Compound	Space group	System	expt.	Theory	Volume per atom [Å³ per atom]
CsTlCu2Br4	I222	-	-	r2SCAN	34.8
gadolinium cuprate	#139	-	volume 12.85 Å³/atom (diffraction)	MACE-MPA-0 (machine-learned potential)	13.0
SnC	P63mc	-0.8% uniaxial strain along [11-20]	-	optB88-vdW	16.7
In3N2Sb	#157	+2% uniaxial strain along [0001]	-	PBEsol	20.8
Zn4Cu3	I4/mmm	-3% uniaxial strain along [110]	-	PBEsol	12.5
C5H7N3O3	#14	-	volume 9.42 Å³/atom (90 K, diffraction)	SevenNet-0+D3(BJ) (machine-learned potential)	9.1
CsAgO	#139	-	volume 26.96 Å³/atom (diffraction)	r²SCAN+D4	26.7
TaCoIr	#51	-	-	PBEsol	13.8